Simulation summary

Task: estimate the HSE06 hybrid DFT result for a (100)-oriented Ba3SiCl2 surface (space group Immm, no. 71) (4.7 Å thick film).
Answer: computed lowest direct band-gap energy E_dir 0.528 eV

Q: What does HSE06 hybrid DFT give for the strontium copper tantalum sulfide SrCuTaS4 (space group P21/m, no. 11)?
A: The computed lowest direct band-gap energy E_dir is 3.080 eV.

Task: estimate the HSE06 hybrid DFT result for Ge2Si (space group Cmc21).
Answer: computed lowest direct band-gap energy E_dir 0.906 eV

Task: estimate the HSE06 hybrid DFT result for a (100)-oriented ordered Hg0.4Zn0.6S0.8Se0.2 surface (space group I-4m2, no. 119) (3.9 Å thick film).
Answer: computed lowest direct band-gap energy E_dir 2.688 eV

Q: What does HSE06 hybrid DFT give for a (110)-oriented ordered Ga0.5Al0.5Bi surface (space group I-42d, no. 122) (6.7 Å thick film)?
A: The computed lowest direct band-gap energy E_dir is 0.676 eV.

Q: What does GW (G₀W₀@PBEsol) give for the (010) surface of indium gallium aluminum phosphide InGaAlP3 (space group Cc, no. 9) (11.9 Å thick film)?
A: The computed lowest direct band-gap energy E_dir is 2.514 eV.

Q: What does rev-vdW-DF2 give for a (11-20)-oriented Pb4SnSSe4 surface (space group R3m, no. 160) (6.4 Å thick film)?
A: The computed lowest direct band-gap energy E_dir is 0.749 eV.

Q: What does TPSS give for the (010) surface of SnSi6C (space group Cm) (5.5 Å film)?
A: The computed lowest direct band-gap energy E_dir is 0.272 eV.

Q: What does HSE06+D3 give for a 2D slab of ordered Hf0.8Zr0.2S1.6Te0.4 (space group C2/m, no. 12) (2-layer slab)?
A: The computed lowest direct band-gap energy E_dir is 0.679 eV.

Q: What does HISS give for ordered Cd0.5Zn0.5S0.5Se0.5 (space group Pmn21, no. 31)?
A: The computed lowest direct band-gap energy E_dir is 2.661 eV.
In experiments on Cd0.5Zn0.5S0.5Se0.5 (wurtzite, P63mc), the band gap is 2.43 eV (film, 300 K, optical transmission).

Q: What does r2SCAN meta-GGA give for Pb3S2Se (space group P21/m)?
A: The computed lowest direct band-gap energy E_dir is 0.664 eV.

Q: What does DFT-LDA give for a (010)-oriented LuMoO4Cl surface (space group P-1, no. 2) (11.9 Å thick film)?
A: The computed lowest direct band-gap energy E_dir is 2.863 eV.

Q: What does HSE06 hybrid DFT give for a (110)-oriented Ba2CdAsBi surface (space group Cmc21, no. 36) (18.3 Å thick film)?
A: The computed lowest direct band-gap energy E_dir is 0.793 eV.

Task: estimate the HSE06 hybrid DFT result for a (11-20)-oriented SrGeTeO6 surface (space group P312, no. 149) (5.1 Å thick film).
Answer: computed lowest direct band-gap energy E_dir 3.898 eV

Task: estimate the HSE06 hybrid DFT result for the (010) surface of indium gallium telluride InGaTe3 (space group Cc, no. 9) (6.4 Å thick film).
Answer: computed lowest direct band-gap energy E_dir 1.416 eV

Q: What does GW (G₀W₀@r2SCAN) give for AlBN2 (space group R3m)?
A: The computed lowest direct band-gap energy E_dir is 5.552 eV.